Computed values

Task: estimate the PET-MAD-S 1.6 (machine-learned potential) result for BaLuTe2Br in P4/mmm.
Answer: bulk elastic modulus 40 GPa

Task: estimate the LDA+U result for CuSbF6 in R-3 (remark: doubtful: the gap is so narrow that the bands may be crossed or inverted).
Answer: calculated minimum direct energy gap 0.051 eV

In the lab, unstrained BiFeO3 (R3c) shows a volume of 12.46 Å³/atom (298 K, diffraction).
Task: estimate the PBEsol result for R-phase BiFeO3 (-1% biaxial strain in the (11-20) plane).
Answer: volume per atom 12.0 Å3/atom

Task: estimate the PBEsol result for V4TiC5 in R-3m (at 6 GPa).
Answer: calculated bandgap energy 0.00 eV

Task: estimate the PBEsol0 result for C3F3BrN2S3 in P2_1/m (on the lattice of C3H3BrN2S3).
Answer: calculated minimum direct energy gap 3.024 eV

Q: What does r2SCAN give for TiTaCo6 in Fm-3m?
A: The polycrystalline Poisson's ratio ν (Hill average) is 0.265, the longitudinal sound velocity vl (polycrystalline) is 6.442 km/s, the speed of sound (shear waves, polycrystal) is 3.642 km/s and the Debye characteristic temperature from elastic data is 535.6 K.

Task: estimate the LDA result for Nb2MoWSe8 in Pm (+2% biaxial strain in the (001) plane) (remark: doubtful: the cells may differ in a second way, such as a distortion that only some of them made, so their differences needn't come from the stated change).
Answer: density of states N(E) averaged over approximately EF ± 0.4 eV 0.421 states/eV per atom

Task: estimate the PBEsol+DMFT result for Nb2GeSe2 in R-3m.
Answer: largest local d moment surviving at long times in the paramagnet 0.111 μB, largest unscreened (instantaneous) d-shell local moment 1.731 μB and quasiparticle mass renormalisation 1.115

Q: What does GFN1-xTB (tight binding) give for CGe13Si2 in P3m1 (+2% biaxial strain in the (0001) plane)?
A: The volume per atom is 23.2 Å3/atom.

Task: estimate the PBEsol result for Li3PuO4 in I4/mmm.
Answer: magnetic moment per atom 0.38 μ_B/atom

Q: What does PET-OMAD-S (machine-learned potential) give for Pd7Al in I4/mmm?
A: The elastic stiffness c44 is 84.09 GPa and the polycrystalline Poisson's ratio ν (Hill average) is 0.378.

Q: What does HSE06 give for CrPd2Ag in P4/mmm (at 16 GPa)?
A: The density of states N(E) averaged over approximately EF ± 0.2 eV is 0.422 states/eV per atom, the spin polarisation of the electronic states near the Fermi level is 51.39 % and the maximum spin magnetic moment on a single atom is 3.750 μB.

Task: estimate the MS2 result for Cs2SiH6 in Fm-3m (-1% uniaxial strain along [001]).
Answer: volume per atom 16.8 Å3/atom

Task: estimate the MACE-MPA-0 (machine-learned potential) result for SmNiRuGe2 in I-4m2.
Answer: formation energy from the elements -0.65 eV/atom

Task: estimate the r2SCAN result for Ti3Mo in Immm.
Answer: volume per atom 16.7 Å3/atom

Task: estimate the HSE06 result for CsKNa2Te2 in P2_1/m.
Answer: calculated bandgap energy 2.75 eV